Computed values

crystal	symmetry	case	method	remark	volume [Å³/atom]	observed
CaMoO6Sr2	Fm-3m	-	r²SCAN	-	14.1	CaMoO6Sr2 (P21/c): volume = 13.79 Å³/atom (diffraction)
Cs2O12SrV4	P4/mmm	+3% strain applied along the [001] axis	r²SCAN	-	18.9	unstrained Cs2O12SrV4 (P4/mmm): volume = 18.40 Å³/atom (diffraction)
ordered AlSb0.25As0.75	P-43m	+1.5% biaxial strain parallel to (001)	PET-MAD-S 1.6 (machine-learned potential)	-	24.9	-
AlAsBSb	R3m	-	PET-OMAD-S (machine-learned potential)	-	20.5	-
S	P3121	-	GGA-PBE	doubtful	34.0	S (Fddd): volume = 25.76 Å³/atom (298 K, diffraction)
CW2	Pbcn	-0.8% biaxial strain parallel to (001)	GGA-PBE	-	12.5	-
CuInS2	Pmn21	-	GGA-PBE	-	22.0	CuInS2 (I-42d): volume = 21.22 Å³/atom (diffraction)
Al2Ti	Cmmm	-3.6% biaxial strain parallel to (001)	r²SCAN	-	15.0	unstrained Al2Ti (Cmmm): volume = 16.09 Å³/atom (diffraction)
As3Ga2In3P2	R3m	-	GGA-PBE	-	26.0	-
gahnite (Al2O4Zn)	-	-3% biaxial strain parallel to (001)	MACE-MPA-0 (machine-learned potential)	-	9.5	unstrained Al2O4Zn (Fd-3m): volume = 9.46 Å³/atom (diffraction)
AlB2P2Sb	P3m1	-	GGA-PBEsol	-	16.6	-
SnSiO4	C2	-1% uniaxial strain along [001]	PET-OMat-S (machine-learned potential)	-	18.6	-
zinc-blende Si0.5Ge0.5	F-43m	-	GFN1-xTB (tight binding)	-	23.1	-
CuInO2	P4mm	-	SevenNet-l3i5 (machine-learned potential)	-	13.9	CuInO2 (R-3m): volume = 13.60 Å³/atom (diffraction)
BiP	R3m	-	PBE+D3(BJ)	-	24.7	-
F4K2Ni	I4/mmm	+2.4% biaxial strain parallel to (001)	PET-OMat-S (machine-learned potential)	-	16.2	unstrained F4K2Ni (I4/mmm): volume = 15.06 Å³/atom (diffraction)
CuGaO2	P4mm	-	rev-vdW-DF2	-	12.5	CuGaO2 (R-3m): volume = 11.32 Å³/atom (diffraction)
CuHf2LaO6	P4/mmm	-	r2SCAN+D3(BJ)	-	13.4	-
S4Se2Sn3	P3m1	-	rev-vdW-DF2	-	24.1	-
Co2LiNaO4	Pmm2	-0.8% strain applied along the [001] axis	GGA-PBEsol	-	9.4	-
MoNBr	Cmmm	at 6 GPa	r²SCAN	-	15.6	-
GeSi5	P3m1	-	GFN1-xTB (tight binding)	-	22.3	-
CdHgZn2S4	P1	P1 order with 58% unlike pairs	PET-OMat-S (machine-learned potential)	-	23.2	-
Cd7Sn	P4/mmm	-	GGA-PBEsol	-	21.8	-
Ni2Pt2GeSi3	Pm	at 10 GPa	PET-MAD-S 1.6 (machine-learned potential)	-	13.2	-
Ge	I4/mmm	Immm starting geometry	r²SCAN	-	18.9	Ge (Fd-3m): volume = 22.64 Å³/atom (298 K, diffraction)
hexagonal O3W	P6/mmm	-	GGA-PBE	-	15.3	volume = 14.99 Å³/atom (diffraction)
C3Ge5	P-43m	+2% strain applied along the [001] axis	GGA-PBE	-	15.0	-
NTa	P63mc	-	GGA-PBE	-	13.2	NTa (P6/mmm): volume = 11.31 Å³/atom (diffraction)
galena (PbS)	Fm-3m	-	MS2	-	26.2	volume = 26.06 Å³/atom (250 K, diffraction)
RhIrO4	Cmmm	+2% biaxial strain in the (100) plane	PET-MAD-S 1.6 (machine-learned potential)	-	10.8	-
Cu7In3	C2	+2% strain applied along the [010] axis	PET-OMAD-S (machine-learned potential)	-	14.3	unstrained Cu7In3 (P-1): volume = 14.67 Å³/atom (diffraction)